Calculated properties

Task: estimate the HISS result for a (100) slab of orthorhombic Al2InAs3 (space group Pmn21) (d_slab = 12.3 Å).
Answer: calculated Eg (direct) 2.181 eV

Q: What does r²SCAN+rVV10 give for a 2D form of monoclinic BiScSb2Se6 (space group Cm) (1L nanosheet)?
A: The calculated Eg (direct) is 1.618 eV.

Q: What does HSEsol give for ScAgTe2O8 (space group Cmmm)?
A: The calculated Eg (direct) is 0.769 eV.

Q: What does PBEsol give for a (001) slab of monoclinic BiLaO4 (space group C2/c) (d_slab = 8.3 Å)?
A: The calculated Eg (direct) is 0.776 eV.

Task: estimate the HSE06+D3 result for a 2D form of trigonal SnLa2I2 (space group P-3m1) (3 ML).
Answer: calculated Eg (direct) 0.729 eV

Task: estimate the rev-vdW-DF2 result for a sheet of LaFI2 (space group P63/mmc) (2 layers).
Answer: calculated Eg (direct) 2.579 eV

Task: estimate the HISS result for the (11-20) surface of KScSe2 (space group R-3m) (7.9 Å film).
Answer: calculated Eg (direct) 3.198 eV

Task: estimate the HSE06 result for the (311) surface of CaF2 (space group Fm-3m) (11.5 Å film).
Answer: calculated Eg (direct) 7.571 eV
Experimentally, bulk CaF2 (Fm-3m) has a smallest direct gap of 12.1 eV (far-UV reflectance).

Task: estimate the HSE06+D3 result for a sheet of HfSn3S5Se3 (space group Pm) (2 layers).
Answer: calculated Eg (direct) 1.651 eV

Q: What does HISS give for a sheet of SnGeO3 (space group R-3) (2 layers)?
A: The calculated Eg (direct) is 4.346 eV and the reciprocal of the direction-averaged inverse hole effective mass is 1.539 m₀.

Q: What does HSE06 give for a (100) slab of orthorhombic CdSr2Sb2 (space group Cmc21) (d_slab = 7.1 Å)?
A: The calculated Eg (direct) is 0.871 eV.

Q: What does r2SCAN give for a (0001) slab of α-gallium(III) oxide (space group R-3c) (d_slab = 6.7 Å)?
A: The calculated Eg (direct) is 3.744 eV.
When bulk Ga2O3 (α (corundum), R-3c) is measured, the smallest direct gap is 5.3 eV.

Task: estimate the HISS result for a (010)-oriented film of Cs2HOCl (≈9-Å-thick layer with the outermost Cs substituted by K, indices in the ordered crystal's lattice basis).
Answer: calculated Eg (direct) 5.424 eV

Task: estimate the HSE06 result for a (001) slab of monoclinic zirconium fluoride (space group P21/c) (d_slab = 15.3 Å).
Answer: calculated Eg (direct) 7.082 eV

Q: What does HSE06+D3(BJ) give for a sheet of Mo3S2Se3Te (space group Cm) (1 layer)?
A: The calculated Eg (direct) is 1.931 eV and the reciprocal of the direction-averaged inverse hole effective mass is 0.593 m₀.

Q: What does r2SCAN give for a (100) slab of orthorhombic In3N2P (space group Imm2) (d_slab = 5.6 Å)?
A: The calculated Eg (direct) is 1.014 eV.

Q: What does sX-LDA give for a (010) slab of monoclinic SrH2PbO2Br2 (space group Cm) (d_slab = 8.1 Å)?
A: The calculated Eg (direct) is 3.961 eV.

Q: What does HSEsol give for a (010)-oriented film of caesium selenide (thickness t ≈ 10 Å)?
A: The calculated Eg (direct) is 2.551 eV.

Task: estimate the PBEsol result for the (100) surface of Mg5Se4Te (space group I-4m2) (4.3 Å film).
Answer: calculated Eg (direct) 2.349 eV

Task: estimate the HISS+SOC result for rhombohedral BeCs4P2 (space group R-3m).
Answer: calculated Eg (direct) 2.179 eV and reciprocal of the direction-averaged inverse hole effective mass 1.278 m₀

Task: estimate the PBEsol result for a (11-20) slab of hexagonal WZnN2 (space group P63/mmc) (d_slab = 5.8 Å) (remark: doubtful: the gap is so narrow that the bands may be crossed or inverted).
Answer: calculated Eg (direct) 0.062 eV

Q: What does HSE06+D3 give for monoclinic RhTeBr (space group C2/m)?
A: The calculated Eg (direct) is 1.561 eV.

Q: What does HISS+SOC give for a (110) slab of tetragonal BiAlNi2Ti2 (space group I-42d) (d_slab = 10.3 Å)?
A: The calculated Eg (direct) is 0.488 eV.

Task: estimate the HSE06 result for tetragonal PbFAt (space group P4/nmm).
Answer: calculated Eg (direct) 2.261 eV

Q: What does LDA give for the (010) surface of MgHgS2 (space group Cm) (9.4 Å film) (remark: doubtful: the cell's symmetry or starting geometry may have kept it from a lower structure)?
A: The calculated Eg (direct) is 1.406 eV.

Task: estimate the PBEsol result for a (010) slab of rhombohedral Bi4Ga4CdS (space group R3m) (d_slab = 8.9 Å).
Answer: calculated Eg (direct) 0.547 eV

Q: What does r2SCAN give for monoclinic AlGa4AsSb4 (space group Cm)?
A: The calculated Eg (direct) is 0.547 eV.

Q: What does r2SCAN give for the (010) surface of SrCuBiS3 (space group P21/m) (7.9 Å film)?
A: The calculated Eg (direct) is 1.442 eV.

Q: What does HISS+SOC give for a sheet of AlSiTe (space group R-3m) (2 layers)?
A: The calculated Eg (direct) is 2.484 eV and the reciprocal of the direction-averaged inverse hole effective mass is 2.388 m₀.

Q: What does PBEsol+D3(BJ) give for a 2D form of rhombohedral AgSCO3F3 (space group R-3) (2 ML)?
A: The calculated Eg (direct) is 3.364 eV.

Q: What does PBEsol give for a (010) slab of orthorhombic Al2InSb3 (space group Imm2) (d_slab = 20.0 Å)?
A: The calculated Eg (direct) is 1.023 eV.

Q: What does HSE12s+SOC give for the (11-20) surface of OsTlO3 (space group R-3) (10.7 Å film)?
A: The calculated Eg (direct) is 0.217 eV.